DFT results

With MACE-MPA-0 (machine-learned potential), we obtain for hafnium zirconium sulfide (Hf2ZrS6) (Immm, No. 71) a cell volume per atom of 20.3 Å^3/atom.
Calculations on Cu (Fm-3m, No. 225) with r2SCAN meta-GGA yield a cell volume per atom of 11.5 Å^3/atom. In experiments on it, the volume is 11.81 Å³/atom (diffraction).
With PET-OMAD-S (machine-learned potential), we obtain for zinc tin oxide (ZnSnO3) (R32, No. 155) (biaxially strained by -1.2% in the (0001) plane) a cell volume per atom of 11.3 Å^3/atom.
With RPBE, we obtain for cubic CdKF3 a cell volume per atom of 18.6 Å^3/atom. Experimentally, CdKF3 (Pnma) has a volume of 16.13 Å³/atom (diffraction).